Calculated properties

Na2CdGeSe4 (space group I-4) by r²SCAN => conduction-band effective mass 0.26 m_e
Ba2AgSb (space group Fm-3m) by WC => computed band gap 0.23 eV
Ga2Te3 (space group I41md), ε_biax = +0.75% in the (001) plane by PET-MAD-S 1.6 (machine-learned potential) => E_strain 0.727 meV atom⁻¹, direction-averaged in-plane stress σip (positive for tension) 0.433 GPa
Na2RuCl6 (space group R-3), constrained to the Na2RuBr6 lattice by rVV10+SOC => computed band gap 0.00 eV
ordered Sc0.25In0.25Al0.5N (space group P-4m2), ε_biax = +1.2% in the (100) plane by PET-MAD-S 1.6 (machine-learned potential) => mean phonon thermal conductivity κph at a temperature of 300 K 67.16 W/(m K), phonon thermal conductivity κph in the plane normal to c at room temperature 85.24 W/(m K), c-axis κ_lat at room temperature 31.00 W/(m K), directionally averaged lattice thermal conductivity at room temperature without isotope scattering 67.43 W/(m K)
MgCdZnS3 (space group P1) by MACE-MPA-0+D3(BJ) (machine-learned potential) => ΔEf -1.01 eV/atom
Ba2IrZnN (space group P4/mmm), +2% [110] uniaxial strain, lateral dimensions fixed by MACE-MPA-0 (machine-learned potential) => E_strain 1.362 meV atom⁻¹, σ (uniaxial, tension positive) 0.807 GPa
HfCo2In (space group Fm-3m) by PBEsol => ΔEf -0.31 eV/atom
YTlSTe (space group R3m) by PBEsol => volume 29.2 Å³/atom
FeIr2Mg3 (space group P4/mmm) by BEEF-vdW (remark: not the ground state) => lowest Γ-point phonon frequency excluding acoustic modes (imaginary reported as negative) 78.00 1/cm
LaLuH4 (space group P4/nmm), 2:2 superlattice by PET-OMat-S (machine-learned potential) => volume 12.6 Å³/atom
MgGeZn2O4 (space group Pmm2) by MACE-MPA-0 (machine-learned potential) => ΔEf -1.70 eV/atom
ordered Mg0.75Hg0.25S (space group Cmmm) by PET-OMat-S (machine-learned potential) (remark: doubtful: the cell is unstable against strain in DFT) => G_Hill 24.70 GPa, Hill-averaged Young's modulus 66.58 GPa, Poisson's ratio (Hill) 0.348, isotropic aggregate VP 4.910 km/s, aggregate shear-wave velocity VS 2.372 km/s, Debye temperature from elastic wave velocities 297.5 K
BaAg2SiSTe3 (space group Cm) by LDA => conduction-band effective mass 0.15 m_e
WInO4 (space group P21/c), -1.2% axial strain in the [100] direction by r²SCAN (remark: without LO-TO splitting) => top zone-centre optical mode 749 1/cm
As3PTe6 (space group Cm) by PET-MAD-S 1.6+D3(BJ) (machine-learned potential) => volume 28.8 Å³/atom
Mg6HgO7 (space group R-3m) by WC => ΔEf -2.61 eV/atom
ZrNiCuSi2 (space group I-4m2), -2.4% uniaxial strain along [100] by SOGGA => volume 13.5 Å³/atom
ordered InP0.2Sb0.8 (space group R3m), ε_biax = +3% in the (0001) plane by MACE-MPA-0 (machine-learned potential) (remark: without LO-TO splitting) => top zone-centre optical mode 269 1/cm
ordered Ge0.375Si0.625 (space group R3m), -1.6% axial strain in the [0001] direction by HSE06 => unit-cell parameter a 3.917 Å, lattice parameter c 37.67 Å, theoretical density 3.566 g/cc, mean nearest-neighbour distance 2.367 Å, d_min(Si–first shell) 2.332 Å, largest Si–ligand distance in the first coordination shell 2.393 Å
ZnTe (space group P6422), +2.4% biaxial strain in the (11-20) plane by BEEF-vdW => volume 28.3 Å³/atom; vs measured: unstrained ZnTe (F-43m): volume 28.22 Å³/atom (diffraction)
Y2AgSi (space group Fm-3m) by WC => computed band gap 0.00 eV
ordered Mg1.5Zn0.5GeO4 (space group P-3m1) by PBEsol => conduction-band effective mass 0.32 m_e
BaSnF4 (space group Amm2) by PBEsol => lowest Γ-point phonon frequency excluding acoustic modes (imaginary reported as negative) 92.07 1/cm, direction-averaged optical dielectric constant 2.845, directionally averaged long-wavelength refractive index 1.687